Calculated properties

At the DFT (r2SCAN) level, orthorhombic MgSc2Ta intermetallic in Cmmm, no. 65 shows an electronic density of states near the Fermi level (within about 0.2 eV) of 1.039 states/eV per atom, a Fermi velocity averaged over the Fermi surface of 2.636 10⁵ m/s, a free-carrier plasma energy averaged over all directions of 3.645 eV and a (ρλ)_avg over directions of 13.37 10⁻¹⁶ Ω m².

At the DFT (r2SCAN) level, double perovskite Ca3WO6 (+2.4% biaxial strain parallel to (100), zero out-of-plane strain) shows a calculated bandgap of 3.56 eV. As measured, unstrained Ca3WO6 (P21/c) has a band gap of 3.6 eV (powder, diffuse reflectance).

At the hybrid DFT (HSE06) level, PbHfO3 in C2/m shows a length of lattice vector a of 11.02 Å, a cell length b of 3.993 Å, a c-axis lattice parameter of 7.009 Å, a density of 9.409 g/cm^3, a mean NN distance of 2.086 Å and an angle β between the conventional lattice vectors a and c of 96.98 °.

According to evGW0@r²SCAN, cotunnite HfO2 in Pnma (-1.2% biaxial strain in the (001) plane) has a calculated direct gap Eg,dir of 4.948 eV. Experimentally, unstrained HfO2 (phase not stated) has a smallest direct gap of 5.9 eV.

According to r²SCAN+SOC, monoclinic Be2Cd2ZnHgS6 in Cm, no. 8 has a volume per atom of 20.6 A^3/atom.

According to GAM, monoclinic Sr3Mg2As4 (strontium magnesium arsenide) in C2/m, no. 12 has a volume per atom of 27.9 A^3/atom.

According to PET-OMat-S (machine-learned potential), tetragonal V2Mn3 intermetallic in I4/mmm, no. 139 has a formation energy per atom of -0.20 eV/atom.

According to DFT (PBEsol), tetragonal Y2LiSb4 (yttrium lithium antimonide) in P-4m2, no. 115 has an electronic density of states near the Fermi level (within about 0.2 eV) of 0.361 states/eV per atom, a GH of 29.65 GPa, a VRH-averaged elastic modulus E of 76.47 GPa, a second-order elastic constant C11 of 105.7 GPa, a second-order elastic constant C12 of 65.29 GPa and a second-order elastic constant C13 of 35.78 GPa.